{"formula": "Pd4Ag5", "sg": "I4/mmm", "case": "Mg substituting for Ag (next to 6 Ag and 6 Pd), 1 in 15", "xc": "r²SCAN", "remark": "doubtful", "substitutional energy [eV]": -1.38}
{"formula": "Cd4Hg6S5Se4Te", "sg": "Pm", "xc": "Stillinger-Weber (force field)", "polycrystalline transverse sound velocity [km/s]": 1.894, "θD from the mean sound velocity [K]": 210.3}
{"formula": "AlNbO4", "sg": "I41md", "case": "(110) surface, 9.1 Å film", "xc": "r2SCAN+D3(BJ)", "surface formation energy [J m-2]": 1.30}
{"formula": "CaMg11Pd", "sg": "P-1", "case": "point defect Pd_Mg^× (next to 2 Ca, 9 Mg and 1 Pd), 26-atom cell", "xc": "optB88-vdW", "density of states N(E) averaged over approximately EF ± 0.4 eV [states/eV per atom]": 0.480}
{"formula": "CaGa2La2Ni4", "sg": "C2/m", "xc": "PET-OMat-S (machine-learned potential)", "remark": "without LO-TO splitting", "highest-frequency Γ mode without LO–TO splitting [1/cm]": 258}
{"formula": "chalcopyrite BCuSe2", "sg": "I-42d", "case": "(110) slab, 9.3 Å film", "xc": "PET-MAD-S 1.6 (machine-learned potential)", "surface formation energy [J m-2]": 0.31}
{"formula": "AsHgInSe", "sg": "R3m", "case": "point defect Cd_In, 1 in 7", "xc": "PET-OMat-S (machine-learned potential)", "substitutional energy [eV]": 0.59}
{"formula": "Pb2SeTe", "sg": "Pmn21", "case": "(100) surface, 9.1 Å film", "xc": "SevenNet-l3i5 (machine-learned potential)", "surface formation energy [J m-2]": 0.20}
{"formula": "MnAgAl2", "sg": "P4/mmm", "case": "(110) surface, 9.8 Å film", "xc": "MS-B86bl", "remark": "doubtful", "density of states N(E) averaged over approximately EF ± 0.2 eV [states/eV per atom]": 0.466, "spin polarisation of the electronic states near the Fermi level [%]": -13.31}
{"formula": "O7Sr2V2", "sg": "C2/m", "observed": "O7Sr2V2 (P41): volume 14.50 Å³/atom (diffraction)", "xc": "GGA-PBEsol", "mean atomic volume [Å^3/atom]": 16.2}
{"formula": "TiW2NbSe8", "sg": "P-6m2", "case": "neutral W vacancy, 36-atom cell, from the pure elements", "xc": "optB88-vdW", "remark": "doubtful: it includes the strain energy of another functional's geometry", "E_form [eV]": 4.50}
{"formula": "AgCl", "sg": "R3m", "case": "(11-20) surface, 10.4 Å film", "xc": "GGA-PBEsol", "remark": "doubtful: the cells may differ in a second way, such as a distortion that only some of them made, so their differences needn't come from the stated change", "surface formation energy [J m-2]": 0.05}
{"formula": "Ag2NaSe2Tl", "sg": "P-3m1", "case": "point defect Br_Se, 1 in 18", "xc": "GGA-PBEsol", "remark": "doubtful", "substitutional energy [eV]": -0.01}
{"formula": "AlRu3Ta2", "sg": "P4/mmm", "xc": "r2SCAN+rVV10", "mean atomic volume [Å^3/atom]": 14.8}
{"formula": "La6As2SbP3", "sg": "C2/m", "xc": "r²SCAN", "average nearest-neighbor distance around P (CN = 6) [Å]": 3.056}
{"formula": "Au4InSnSb2", "sg": "I4/mmm", "case": "(100) surface, 14.1 Å film", "xc": "optB88-vdW", "calculated band-gap energy [eV]": 0.00}
{"formula": "MoNbS8W2", "sg": "P1", "case": "point defect Ta_W (site 1 of 2), 1 in 6", "xc": "GGA-PBEsol", "density of states N(E) averaged over approximately EF ± 0.4 eV [states/eV per atom]": 0.322}
{"formula": "Nb5Mo7Pt2Al2", "sg": "Pm", "case": "neutral Al vacancy (next to 7 Mo and 5 Nb), 32-atom cell, from the pure elements", "xc": "r2SCAN+SOC", "remark": "doubtful: it includes the strain energy of another functional's geometry", "E_form [eV]": 4.26}
{"formula": "AgMgSn", "sg": "F-43m", "case": "(110) slab, 13.7 Å film", "xc": "r2SCAN+SOC", "workfunction [eV]": 4.28}
{"formula": "Ag2CdSeSiTe3", "sg": "Cm", "xc": "TASK", "remark": "doubtful", "hole eff. mass (directional harmonic avg.) [m0]": 0.569}
{"formula": "HfO8TiW2", "sg": "Imm2", "case": "(100) slab, 10.1 Å film", "xc": "PET-OMAD-S (machine-learned potential)", "surface formation energy [J m-2]": 1.05}
{"formula": "CuF6LiNa", "sg": "P312", "case": "(11-20) slab, 10.1 Å film", "xc": "GGA-PBEsol", "remark": "doubtful: this method may have relaxed the cell to another structure than the given one", "density of states N(E) averaged over approximately EF ± 0.2 eV [states/eV per atom]": 0.534, "spin polarisation of the electronic states near the Fermi level [%]": -22.54, "maximum spin magnetic moment on a single atom [μ_B]": 0.526}
{"formula": "Br2I6NbTa", "sg": "C2", "xc": "rVV10", "remark": "doubtful: the gap is so narrow that the bands may be inverted", "conduction-band effective mass [m0]": 1.20}
{"formula": "In2ZrF6", "sg": "C2/m", "case": "(010) surface, 3.9 Å film", "xc": "HSE", "average distance from each atom to its closest neighbor [Å]": 2.148, "z_max − z_min of the slab's atomic positions [Å]": 2.650, "shortest interatomic distance [Å]": 2.005}